Q: What does PET-MAD-S 1.6 (machine-learned potential) give for rock salt SrTe?
A: The average volume per atom is 37 A^3/atom.

Task: estimate the PBE0 result for diamond (C).
Answer: theoretical lowest direct band-gap energy E$_{dir}$ 7.757 eV
In experiments on it, the smallest direct gap is 7.02 eV (diamond, single crystal, 295 K, reflectance).

Task: estimate the WC result for orthorhombic Nb$_{2}$O$_{5}$ (#55) (+0.5% [010] uniaxial strain) (remark: doubtful).
Answer: electron band mass 0.97 m₀
In experiments on unstrained Nb2O5 (phase not stated), the electron mass is 3 m_e (density-of-states).

Task: estimate the PET-OMat-S (machine-learned potential) result for orthorhombic In (#64).
Answer: average volume per atom 30 A^3/atom
In the lab, In (I4/mmm) shows a volume of 25.49 Å³/atom (diffraction).

Task: estimate the r2SCAN result for HfV4C3 (P63/mmc) (+2% uniaxial strain along [0001]).
Answer: theoretical bandgap energy 0.0 eV

Q: What does GFN1-xTB (tight binding) give for cubic GaN (+0.75% [001] uniaxial strain)?
A: The elastic strain energy is 0.231 meV atom⁻¹ and the stress along the uniaxial loading direction (positive for tension) is 0.757 GPa.

Task: estimate the HSE06@PBE result for orthorhombic ordered Sn$_{0.125}$Si$_{0.875}$ (#38) (remark: doubtful: the step to a band edge, which was taken from another method's bands, may not hold here).
Answer: theoretical bandgap energy 0.7 eV

Q: What does PBE give for rhombohedral AlScAs$_{2}$ (#160)?
A: The average volume per atom is 26 A^3/atom.

Q: What does GFN1-xTB (tight binding) give for SnGe4Si7 (Cm) (remark: without LO-TO splitting)?
A: The highest optical phonon frequency at Γ is 449 cm^-1.

Q: What does PET-OMat-S (machine-learned potential) give for CuAu I (under biaxial strain of -1% in the (001) plane)?
A: The elastic strain energy is 0.445 meV atom⁻¹ and the ⟨σ$_{∥}$⟩ (tension positive) is -0.513 GPa.

Task: estimate the LDA result for monoclinic SiI$_{3}$ (#12) (remark: without LO-TO splitting).
Answer: highest optical phonon frequency at Γ 499 cm^-1

Task: estimate the r2SCAN result for ferroelectric orthorhombic HfO$_{2}$ (at 10 GPa).
Answer: hole effective mass (harmonic mean over directions) 2.042 m₀

Q: What does PET-OMAD-S+D3(BJ) (machine-learned potential) give for monoclinic Ga$_{6}$Te$_{2}$Se$_{3}$S (#8) (remark: without LO-TO splitting)?
A: The highest optical phonon frequency at Γ is 324 cm^-1.

Q: What does HSE06@PBE give for tetragonal AlPS$_{4}$ (#112) (under biaxial strain of +3% in the (001) plane)?
A: The theoretical bandgap energy is 3.6 eV.

Task: estimate the HSE06 result for trigonal SnHfS$_{2}$Se$_{2}$ (#156) (-2.25% uniaxial deformation along [11$\bar{2}$0], cell otherwise fixed).
Answer: theoretical lowest direct band-gap energy E$_{dir}$ 2.047 eV

Task: estimate the rev-vdW-DF2 result for InGaSe2 (P3m1) (remark: doubtful).
Answer: theoretical bandgap energy 0.3 eV

Q: What does LDA give for rhombohedral AlLaO$_{3}$ (#148)?
A: The formation energy from the elements is -3.5 eV/atom.
Measurements on La2Al2O6 (R-3c) find a formation enthalpy of -3588 kJ/mol, or -3.7185 eV/atom (298 K).

Q: What does r2SCAN give for CdTe (-1.2% [110] uniaxial strain)?
A: The hole effective mass (harmonic mean over directions) is 0.219 m₀, the elastic strain energy is 0.720 meV atom⁻¹ and the stress along the uniaxial loading direction (positive for tension) is -0.484 GPa.
In the lab, unstrained CdTe (zincblende, F-43m) shows a hole mass of 0.66 m_e (77 K).

Task: estimate the PBE+D3(BJ) result for trigonal ZrHf$_{2}$Se$_{6}$ (#162) (at 3 GPa).
Answer: a 6.343 Å, lattice parameter c 5.844 Å, mass density 7.519 g/cm³, mean NN distance 2.648 Å, smallest first-neighbour distance of zirconium 2.664 Å and longest Zr bond length in the first coordination shell 2.664 Å

Q: What does SevenNet-l3i5 (machine-learned potential) give for AgCuHgI4 (P222) (+1.6% biaxial strain in the (100) plane) (remark: without LO-TO splitting)?
A: The highest optical phonon frequency at Γ is 134 cm^-1.

Q: What does PBE give for YIn2GaO6 (R3) (+1% uniaxial strain along [1-100])?
A: The a is 5.533 Å, the lattice parameter c is 14.52 Å, the mass density is 6.313 g/cm³, the mean NN distance is 2.083 Å, the smallest first-neighbour distance of gallium is 1.974 Å and the longest Ga bond length in the first coordination shell is 2.154 Å.

Q: What does PBE give for rhombohedral ordered Ga$_{0.5}$Al$_{0.5}$P$_{0.5}$Sb$_{0.5}$ (#160)?
A: The average volume per atom is 25 A^3/atom.

Q: What does LDA give for zinc blende Sn$_{0.5}$Ge$_{0.5}$ (at 4.5 GPa)?
A: The average volume per atom is 26 A^3/atom.

Q: What does PBEsol give for Co2PdFe (P21/m) (-0.75% biaxial strain in the (001) plane)?
A: The magnetic moment is 1.6 μB/atom.

Task: estimate the PBE result for orthorhombic Cu$_{2}$CoTi (#47) (+0.75% [100] uniaxial strain).
Answer: magnetic moment 0.1 μB/atom

Q: What does r²SCAN+rVV10 give for Co2NiPtGe2Si2 (Pmm2)?
A: The magnetic moment is 0.1 μB/atom.

Task: estimate the PBEsol result for trigonal ordered Ga$_{0.5}$Al$_{0.5}$Sb (#156).
Answer: electron band mass 0.04 m₀

Task: estimate the PBE result for tetragonal SiNbCN (#123).
Answer: ab-plane ρ × λ 5.713 10⁻¹⁶ Ω m² and c-axis resistivity–mean free path product 6.256 10⁻¹⁶ Ω m²

Q: What does SevenNet-0+D3(BJ) (machine-learned potential) give for rhombohedral GaAlYLaO$_{6}$ (#146)?
A: The formation energy from the elements is -3.1 eV/atom.

Task: estimate the PBEsol result for HfSiO4 (Cmmm).
Answer: G$_{VRH}$ 138.1 GPa and Young's modulus E in the Hill approximation 351.7 GPa
Experiment gives HfSiO4 (I41/amd) a Young's modulus of 297 GPa (powder, nanoindentation).

Task: estimate the PBE result for orthorhombic ZnMgGeO$_{4}$ (#24).
Answer: theoretical lowest direct band-gap energy E$_{dir}$ 2.559 eV

Task: estimate the PBEsol result for trigonal ordered Ta$_{0.5}$Nb$_{0.5}$SiC$_{2}$ (#156) (P3m1 ordered phase, 10% dissimilar pairs).
Answer: mass density 6.470 g/cm³, mean NN distance 1.962 Å, a 3.208 Å and lattice parameter c 21.77 Å